DFT results

BaCrSe2F [P21/m]; DFT (r2SCAN); magnitude of e²qQ/h at the Cr site 6.60 MHz; highest Cr NQR frequency 3.43 MHz; main component Vzz of the EFG tensor at F 7.16 ×10²¹ V/m²; quadrupole asymmetry parameter for fluorine 0.22
Sn4AsSe3 [I4/mmm]; r²SCAN+rVV10; atomic volume 25.8 Å3/atom
Cs3Mn2InBr9 [P-3m1]; DFT (r2SCAN); ⟨μ_spin(Mn)⟩ including induced moments 4.57 μ_B
ZnCr(BO3)2 [R-3]; r²SCAN+U; elastic stiffness constant C11 367 GPa; elastic stiffness constant C12 158 GPa; elastic stiffness constant C13 103 GPa; elastic stiffness constant C33 229 GPa; elastic stiffness constant C44 58.0 GPa; elastic stiffness constant C14 10.0 GPa
potarite (PdHg) [P4/mmm]; DFT (r2SCAN); average interband ε₂ between 800 and 2500 nm 15
Y2PdSi [Amm2]; DFT (r2SCAN); B0 87 GPa
Co3Rh [Pm-3m]; DFT (r2SCAN); main component Vzz of the EFG tensor at Co 0.12 ×10²¹ V/m²; quadrupole asymmetry parameter for cobalt 0.00; magnitude of e²qQ/h at the Co site 1.21 MHz; highest Co NQR frequency 0.259 MHz; main component Vzz of the EFG tensor at Rh 0.00 ×10²¹ V/m²
Sr2CuMnO3S [P4/nmm]; DFT (r2SCAN); local magnetic moment on Mn 3.23 μ_B; vs measured: ordered moment = 2.83 μB (for Mn, neutron powder diffraction)